DFT results

formula; space group; functional; volume per atom [Å³/atom]; lab value
tetragonal TiCu2Al; P4/mmm; SevenNet-l3i5 (machine-learned potential); 13.8; TiCu2Al (Fm-3m): volume = 13.66 Å³/atom (diffraction)
ZrSiC2; R3m; r²SCAN+SOC; 13.3; -
ZrTa7; P4/mmm; EAM (force field); 18.5; -
tetragonal TaNi6Sn; P4/mmm; PET-OMat-S (machine-learned potential); 12.6; -
hexagonal Ni2SnSb; P-6m2; TM; 16.6; -
trigonal In2GaAlP4; P3m1; PET-OMat-S (machine-learned potential); 23.6; -
tetragonal InGaSbAs; P4/nmm; HSE; 23.2; -
hexagonal BaZnGe; P63/mmc; HSE; 28.0; volume = 27.68 Å³/atom (diffraction)